{"compound": "(001) La2Pd3Ag4 surface", "space_group": "No. 63", "method": "DFT-r2SCAN", "surface energy [J/m²]": 1.00}
{"compound": "CdAlAsSe", "space_group": "R3m", "system": "As on Se's site", "method": "r2SCAN+rVV10, against HSE06's band edges", "defect's acceptor level, above the valence-band top [eV]": 0.68, "defect's deepest level, from the nearer band edge [eV]": 0.68}
{"compound": "SmSF", "space_group": "No. 129", "method": "DFT-HSE06", "remark": "4f levels left out", "theoretical band gap [eV]": 2.14, "experiment": "band gap 2.53 eV (optical absorption edge)"}
{"compound": "alpha-zirconium", "method": "DFT-r2SCAN", "formation energy [eV per atom]": 0.01}
{"compound": "LaRhS3", "space_group": "Pnma", "method": "QSGW", "theoretical band gap [eV]": 1.37}
{"compound": "TiCu3Al", "space_group": "No. 11", "method": "DFT-r2SCAN", "density [g/cm³]": 6.68, "energy above competing phases [meV/atom]": 92, "cohesive energy [eV/atom]": 4.17, "states at Fermi level [per eV per atom]": 0.50}
{"compound": "(110) tetragonal double perovskite Sr2CaWO6 surface", "method": "band alignment in G0W0 (on r2SCAN's bands)", "remark": "from the mean of two faces 0.9 eV apart; about 1.2 eV more on a face of like energy; the crystal distorts in a learned potential", "ionisation energy by G0W0 [eV]": 6.75, "electron affinity by G0W0 at the most stable face [eV]": 1.62}
{"compound": "rhombohedral perovskite LaCuO3", "method": "r2SCAN+rVV10", "volume [Å³ per atom]": 11.4, "experiment": "volume 11.54 Å³/atom (diffraction)"}